DFT results

[HSE06@PBE] B1 burnt lime, (001) surface plane, 14.3 Å thick film: calculated E_g^dir = 4.341 eV; vs expt.: bulk CaO (Fm-3m): smallest direct gap 7.08 eV (assigned to Γ though others put the least direct gap at X, at an unstated temperature)
[GGA-PBE] YSc2AlN4 [P2/m], Hf_Sc defect (site 2 of 2), 1 of 8 replaced (remark: doubtful: the cells may differ in a second way, such as a distortion that only some of them made, so their differences needn't come from the stated change): unit-cell edge length a = 5.599 Å, lattice parameter b = 3.191 Å, cell length c = 5.661 Å, per-atom volume change ΔV/V_0 = 0.522 %
[r²SCAN] Nb2CO [R-3m]: DOS within ~0.4 eV of E_F = 0.305 states/eV per atom
[MACE-MPA-0 (machine-learned potential)] B8As3PSb4 [I-4m2]: Hill shear modulus = 53.93 GPa, VRH-averaged elastic modulus E = 142.5 GPa, maximum phonon frequency at Γ (simulation cell) = 504.7 cm⁻¹, enthalpy of mixing ΔH_mix from the P-4m2 end members B2AsSb and B2PSb = -2.096 meV per atom, Hill-averaged Poisson ratio = 0.321, H_V (empirical estimate) = 8.144 GPa
[HSE06@PBE] lithium selenoindate (LiInSe2) [Pna21], (010) surface plane, 8.4 Å thick film: calculated E_g^dir = 2.793 eV; vs expt.: bulk LiInSe2 (Pna21): band gap 2.83 eV (300 K, UV-vis-NIR transmission)
[RPBE] MnZnPd2 [Pmmm], (110) surface plane, 6.7 Å thick film: vacuum work function = 4.30 eV
[DFT-LDA] Mg2ZnO3 [P-3m1], Sb_Mg defect, +1.2% (0001) biaxial strain ({111} of the parent cubic lattice), 1 out of 8 replaced: calculated max. energy gap near E_F = 1.428 eV, calculated energy separation between the highest filled and lowest empty states = 0.000 eV
[GGA-PBEsol] beta-lithium orthophosphate, Mn_Li defect (site 1 of 2), 16.7% Mn doping (remark: doubtful: the cells may differ in a second way, such as a distortion that only some of them made, so their differences needn't come from the stated change): largest on-site spin moment = 3.793 μ_B
[GGA-PBEsol] B1 indium mononitride, (110) surface plane, 9.8 Å thick film: specific surface energy = 1.66 J/m2
[RPBE] stannite copper cadmium tin sulphide [I-42m]: calculated max. energy gap near E_F = 0.547 eV, calculated energy separation between the highest filled and lowest empty states = 0.070 eV; vs expt.: band gap 1.38 eV
[GGA-PBEsol] PtZnGa2Al2 [R3m], neutral Pt_Zn defect, vs. pure elements, 24 atoms/cell: formation energy = -2.42 eV
[GGA-PBE] NiAl2 [Immm]: unit-cell edge length a = 3.163 Å, lattice parameter b = 3.216 Å, cell length c = 7.974 Å, density = 4.614 g cm⁻³, average distance from each atom to its closest neighbor = 2.549 Å, smallest interatomic separation = 2.531 Å
[MACE-MPA-0+D3(BJ) (machine-learned potential)] Hg4Cd4Se4Te3S [Imm2]: formation enthalpy = -0.31 eV/atom
[GGA-PBE] Al2NP [P3m1], neutral P-on-Al antisite (4-fold site), 36-atom cell: maximum host-atom displacement Δr_max = 0.247 Å
[GGA-PBE] Si8C7Ge [Pm], neutral C vacancy (site 1 of 7), 32-atom cell, from the pure elements: formation energy = 2.64 eV
[PBEsol+D3(BJ)] Ga2AlSb3 [P3m1], (11-20) surface, 4.3 Å film: VBM depth below vacuum = 4.79 eV